Calculated properties

* Sr$_{2}$V$_{2}$O$_{5}$ (P4/mmm, tetragonal): DFT-r2SCAN D$_{calc}$ 5.23 g cm⁻³, energy above the lowest-energy combination of other phases 51 meV atom⁻¹, cohesive energy 5.84 eV per atom, electronic density of states at the Fermi level N(E$_{F}$) 0.43 per eV per atom
* BaW$_{2}$O$_{7}$ (P-6m2, hexagonal): DFT-HSE06 volume 30 Å^3/atom
* Ti$_{3}$Ru$_{3}$Rh$_{2}$Ge$_{2}$ (P4/nmm, tetragonal): DFT-r2SCAN largest site-resolved magnetic moment 0.32 Bohr magnetons, magnetization 0.03 T, magnitude of the spin polarisation of the Fermi-level density of states 29 %, FM stabilisation energy against the most favourable competing order 0.0 meV per magnetic atom
* K$_{4}$CuO$_{2}$Br$_{2}$ (Ibam, orthorhombic): r2SCAN+rVV10 D$_{calc}$ 2.95 g cm⁻³, energy above the lowest-energy combination of other phases 72 meV atom⁻¹, cohesive energy 3.33 eV per atom
* CsFe$_{2}$Zn$_{2}$As$_{3}$ (P4mm, tetragonal): DFT-PBE E$_{form}$ -0.2 eV per atom
* AlPO$_{4}$ (Fddd, orthorhombic): DFT-r2SCAN E$_{form}$ -2.8 eV per atom; vs measured: AlPO4 (phase not stated): formation enthalpy = -1733.8 kJ/mol (single crystal, 298 K)
* UO3 (Pnma), no spin: DFT-r2SCAN volume 14 Å^3/atom; vs measured: UO3 (Pm-3m): volume = 18.06 Å³/atom (diffraction)
* TlYZrS6 (C2/m): r2SCAN+rVV10 total magnetic moment per atom 0.0 μB/atom
* Heusler Co$_{2}$MnGa (Fm-3m, cubic): DFT-PBE largest site-resolved magnetic moment 2.66 Bohr magnetons, magnetization 1.03 T, magnitude of the spin polarisation of the Fermi-level density of states 70 %, FM stabilisation energy against the most favourable competing order 77 meV per magnetic atom; vs measured: ordered moment = 3 μB (L21, for Mn), saturation moment per atom = 1.01 μB (cubic Heusler)
* NaBO2 (P21/c): DFT-r2SCAN E$_{form}$ -2.4 eV per atom; vs measured: NaBO2 (R-3c): formation enthalpy = -975.7 kJ/mol (298 K)
* Ca$_{2}$Co$_{2}$RuGe$_{5}$ (Ibam, orthorhombic): DFT-r2SCAN D$_{calc}$ 6.58 g cm⁻³, energy above the lowest-energy combination of other phases 29 meV atom⁻¹, cohesive energy 4.34 eV per atom, electronic density of states at the Fermi level N(E$_{F}$) 0.36 per eV per atom
* CaMg$_{2}$GaN$_{3}$ (P6$_{3}$/mmc, hexagonal): DFT-r2SCAN volume 13 Å^3/atom
* Pb$_{4}$O$_{3}$I$_{2}$ (C222, orthorhombic): DFT-PBE volume 27 Å^3/atom
* V$_{3}$Al (Pm-3m, cubic): DFT-r2SCAN total magnetic moment per atom 0.3 μB/atom
* orthorhombic SrFe$_{2}$As$_{2}$: DFT-PBE D$_{calc}$ 6.12 g cm⁻³, energy above the lowest-energy combination of other phases -38 meV atom⁻¹, cohesive energy 4.03 eV per atom, electronic density of states at the Fermi level N(E$_{F}$) 0.18 per eV per atom; vs measured: SrFe2As2 (ThCr2Si2 type, I4/mmm): density = 6.098 g/cm³ (single crystal, 250 K, single-crystal x-ray diffraction)
* Ni$_{5}$V$_{2}$O$_{10}$F$_{2}$ (P1, triclinic): r2SCAN+rVV10 calculated bandgap energy 0.7 eV